DFT results

At the HSE06 level, InGa3NP2As [Pmm2] (-1.5% biaxial strain in the (001) plane) shows a calculated Eg of 0.59 eV.
According to HSE12, TaPt3 [Pm-3m] has a calculated Eg of 0.00 eV.
At the HSE06 level, ordered ZnS0.25Se0.5Te0.25 [#25] shows a calculated Eg of 2.02 eV.
At the PBEsol level, BaTa2O6 (barium metatantalate) [#162] shows a calculated Eg of 4.25 eV. Experiment gives BaTa2O6 (orthorhombic) a band gap of 4.1 eV.
At the r²SCAN+SOC level, HfWC [#157] shows a calculated Eg of 0.00 eV.
According to WC, Au2Zn3 [#164] has a calculated Eg of 0.00 eV.
According to HSE06, SrF2 (strontium fluoride) [#58] has a calculated Eg of 8.49 eV.
According to PBEsol, ordered Ba0.5Sr0.5ZnSi [#164] has a calculated Eg of 0.00 eV.
At the TM level, LaSi2Sb [P4/mmm] shows a calculated Eg of 0.00 eV.
At the PBEsol level, ZnRu2B2 [#127] shows a calculated Eg of 0.00 eV.
According to HSE06, AgAlO2 (silver aluminum oxide) [#33] has a calculated Eg of 2.39 eV. In the lab, AgAlO2 (Pna21) shows a band gap of 2.95 eV (powder).
According to HSEsol, Li3Ga [Fm-3m] (-3.6% biaxial strain in the (110) plane) has a calculated Eg of 0.00 eV.
At the HSE06 level, Li3HF2 [#164] shows a calculated Eg of 6.42 eV.
According to HSE06, Ti2VSi2Ge [Cmmm] has a calculated Eg of 0.00 eV.
According to MS1, La2PdCu [#38] has a calculated Eg of 0.00 eV.
According to r2SCAN, Y2ZnIn [P4/mmm] (-2.4% uniaxial strain along [001]) has a calculated Eg of 0.00 eV.
At the mBJ level, TiGeO4 [#51] (2 + 2 superlattice) shows a calculated Eg of 3.19 eV.
According to r2SCAN, Rb2AgRhH6 [#164] (-4.5% biaxial strain in the (0001) plane) has a calculated Eg of 2.71 eV.
At the HISS level, Mg2Sc6C [Fm-3m] (on the lattice of Mg2Sc6O) shows a calculated Eg of 0.00 eV.
According to r2SCAN, VTiSiGe3 [#5] has a calculated Eg of 0.00 eV.
According to HSE06, ordered LaP0.75Sb0.25 [#65] (on the lattice of Y4P3Sb) has a calculated Eg of 0.00 eV.
At the HSE06 level, NaGaIn2Cl6 [#148] shows a calculated Eg of 3.39 eV.
At the HSE06 level, YNiRh [#187] (on the lattice of YNiCu) shows a calculated Eg of 0.00 eV.
According to TASK, LuScO3 (lutetium scandate) [#11] has a calculated Eg of 5.21 eV.